Simulation summary

At the r²SCAN level, the Ta-Nb compound TaNb5 (Cmmm, #65) shows an energy release (−ΔE) on reactive uptake of H2 of 1.22 eV per molecule and a first-step gravimetric H2 capacity of 0.53 %.
According to r²SCAN+U, the lithium copper tungsten oxide Li2CuW2O8 (P-1, #2) has a magnetic moment per atom of 0.00 μ_B/atom.
According to r²SCAN, a (11-21) slab of lanthanum cobalt boride LaCo4B (P6/mmm, #191) has a surface energy γ of 1.79 J m⁻².
At the HSE level, the copper cadmium indium selenide CuCd2InSe4 (I-42m, #121) shows a theoretical smallest direct gap of 1.04 eV. As measured, CuCd2InSe4 (alloy, F-43m) has a band gap of 1.05 eV.